Simulation summary

formula, space group, case, functional, volume [Å³ per atom], observed
monoclinic SiO2, "P2_1, monoclinic", -, LDA, 12.8, SiO2 (P3121): volume 12.58 Å³/atom (diffraction)
tetragonal LiTiSn2O6, "I4/m, tetragonal", -, PBEsol, 11.1, -
orthorhombic Ca3SiO, "Imma, orthorhombic", -, PET-OMat-S (machine-learned potential), 21.1, Ca3SiO (Pnma): volume 20.98 Å³/atom (diffraction)
cubic Rh2AgGe, "Fm-3m, cubic", -, PBEsol, 14.4, -
LaAu6Si2, P4/mmm, -0.8% biaxial strain in the (001) plane, r2SCAN+rVV10, 18.4, -
monoclinic AlF2Br, "C2/m, monoclinic", -, HSE06+D3, 22.8, -
monoclinic RbLiAg2Se2, "C2/m, monoclinic", -, HSE06, 33.4, -
monoclinic CdAsI, "P2_1/m, monoclinic", -, rVV10, 34.7, -
cubic WC, -, -, MS1, 10.3, WC (P-6m2): volume 10.32 Å³/atom (diffraction)
rhombohedral TlCrF6, "R-3, rhombohedral", biaxially strained by +1.5% in the (0001) plane, LDA, 12.6, -
tetragonal SrNi2Sb2, "I4/mmm, tetragonal", -, LDA, 19.9, -
orthorhombic RuIr3O8, "Immm, orthorhombic", biaxially strained by -1% in the (100) plane, r2SCAN, 10.5, -
hexagonal Ti4InN3, "P6_3/mmc, hexagonal", -, PBEsol, 11.6, -
trigonal InAlB2N4, "P3m1, trigonal", -, PBEsol, 9.2, -
Cu, -, -, PBEsol, 11.3, volume 11.81 Å³/atom (diffraction)
MgH2, Fm-3m, -, PET-OMAD-S (machine-learned potential), 8.8, MgH2 (P42/mnm): volume 10.27 Å³/atom (diffraction)
Sr3MoO6, C2/m, at 10 GPa, PBEsol, 13.5, -
rhombohedral Pb2Se3, "R-3c, rhombohedral", -, vdW-DF-C09, 31.2, -
monoclinic Ba2MgHgO4, "P2/m, monoclinic", -, r2SCAN, 23.6, -
tetragonal Ca4Sb2S, "I-42d, tetragonal", biaxially strained by +0.5% in the (001) plane, r2SCAN, 28.7, -
tetragonal Sc4CoRu3C8, "I-42m, tetragonal", -, PET-OMAD-S (machine-learned potential), 11.1, -
Rb3NaAu2Bi2, Pm, -, HSE06, 37.2, -
HfNbSe2Te2, C2/m, -1% biaxial strain in the (100) plane, r2SCAN+rVV10, 26.0, -
tetragonal WNi4Al3, "I4/mmm, tetragonal", +2% [001] uniaxial strain, PBEsol, 12.3, -
Mo2C, Pbcn, +0.5% biaxial strain in the (100) plane, HISS, 12.1, -
orthorhombic MnV2B4, "Immm, orthorhombic", -, MACE-MPA-0 (machine-learned potential), 8.4, -
rhombohedral In4B3P6Sb, "R3m, rhombohedral", -, r2SCAN, 20.5, -
cubic ZrPt7, "Fm-3m, cubic", -, PBEsol, 15.5, -
tetragonal TaAg8, "I4/mmm, tetragonal", under an applied pressure of 6 GPa, GFN1-xTB (tight binding), 17.6, -
hexagonal PbCdSe2, "P6_3mc, hexagonal", -1.5% [11-20] uniaxial strain, PET-OMAD-S (machine-learned potential), 29.4, -
cubic V6SnSi, "Pm-3, cubic", -, HISS, 13.6, -
rhombohedral BaPbF6, "R-3, rhombohedral", -, PBEsol, 15.0, BaPbF6 (R-3m): volume 15.08 Å³/atom (diffraction)